Simulation summary

formula & space group & system & functional & remark & calculated energy gap [eV] & lab value \\
\hline
monoclinic C₃H₆N₈O & P2₁/c, No. 14 & pressure: 1 GPa & rVV10 & - & 3.01 & - \\
rhombohedral CS₁₄ & R-3m, No. 166 & pressure: 2 GPa & GW (G0W0 from PBE) & - & 3.72 & - \\
trigonal HfPtSe₂Te₂ & P3m1, No. 156 & in the unit cell of TiPtSe₂Te₂ & HSE06+D3(BJ) & - & 0.00 & - \\
monoclinic Sn₃Si₃N₈ & Pm, No. 6 & - & DFT-PBEsol & - & 1.42 & - \\
tetragonal TiNi₅Cu₂ & I4/mmm, No. 139 & biaxial ε∥ = +0.8%, (001) plane & DFT-HSE06 & - & 0.00 & - \\
monoclinic Ba₂SiO₂S₂ & P2₁/m, No. 11 & - & GW (G0W0 from r2SCAN) & - & 5.16 & - \\
Cu2CdSiSSe3 & Cm & - & PBE0 & - & 2.33 & - \\
tetragonal NpRu₂Ge₂ & I4/mmm, No. 139 & - & TASK & - & 0.00 & - \\
Cd3SnF2 & Cmcm & at 1 GPa & DFT-r2SCAN & - & 0.00 & - \\
trigonal Ga₂SiGeO₆ & P31m, No. 157 & pressure: 12 GPa & DFT-HSE06 & - & 5.43 & - \\
CF4 & Fdd2 & - & HSE06+D3(BJ) & - & 11.69 & - \\
MnGe & P6/mmm & spins alternating (0001) planes & HSE12s & - & 0.00 & MnGe (P213): band gap = 0 eV (a metal, no gap) \\
HfZr4C4N & I4/mmm & - & DFT-HSE06 & - & 0.00 & - \\
In3AlP2As2 & P3m1 & - & DFT-HSE06 & - & 1.17 & - \\
orthorhombic SrAu₂SnSe₄ & I222, No. 23 & pressure: 2 GPa & DFT-PBEsol & doubtful: the gap is so narrow that the bands may be crossed or inverted & 0.11 & - \\
monoclinic Ag₄SnSiS₂Te₄ & Cm, No. 8 & uniaxial [010] strain of +3.6%, laterally clamped & DFT-r2SCAN & - & 0.24 & - \\
triclinic C₅H₇N₁₁O₆ & P-1, No. 2 & pressure: 2 GPa & TM & - & 1.83 & - \\
orthorhombic NiCuPt & Imma, No. 74 & pressure: 4.5 GPa & DFT-HSE06 & - & 0.00 & - \\
orthorhombic Tl₂PdF₃Br & Amm2, No. 38 & - & MS0 & - & 1.78 & - \\
monoclinic Ca₂LaBiO₆ & C2/m, No. 12 & - & r2SCANh & - & 2.83 & - \\
RuCo2NiAl2 & P3m1 & - & DFT (LDA) & - & 0.00 & - \\
Hf4WSe6Te4 & P3m1 & - & DFT-r2SCAN & - & 0.00 & - \\
monoclinic CsHTe & P2₁/m, No. 11 & pressure: 0.5 GPa & DFT-HSE06 & - & 2.82 & - \\
rhombohedral Ba₂TlNbO₆ & R-3, No. 148 & - & TASK & - & 2.96 & - \\
tetragonal RuCoCuAl & P4mm, No. 99 & under +3% shear between [001] and [110] & DFT-HSE06 & - & 0.00 & - \\
tetragonal GeBr₄ & I-42m, No. 121 & pressure: 6 GPa & rVV10 & - & 1.60 & - \\
monoclinic VFe₂Pt₂ & C2/m, No. 12 & ε_[010] = -1%, uniaxial & DFT-r2SCAN & doubtful & 0.00 & - \\
wolframite-type NiMoO₄ & P2/c, No. 13 & biaxial ε∥ = -3%, (001) plane & GW (G0W0 from r2SCAN) & - & 2.25 & unstrained NiMoO4 (P2/c): band gap = 1.7 eV (polycrystal, 295 K, optical reflectance edge) \\
Mn2RuC6As6 & P-31m & - & DFT-HSE06 & not the ground state & 0.80 & - \\
Y2TiNb3Ge4 & C222 & - & DFT-PBEsol & - & 0.00 & - \\
orthorhombic Sr₄In₃Al & Pmm2, No. 25 & under +1.2% shear between [100] and [001] & DFT-PBEsol & - & 0.00 & - \\
trigonal GeP₂O₆F₂ & P-3, No. 147 & - & rev-vdW-DF2 & - & 4.87 & - \\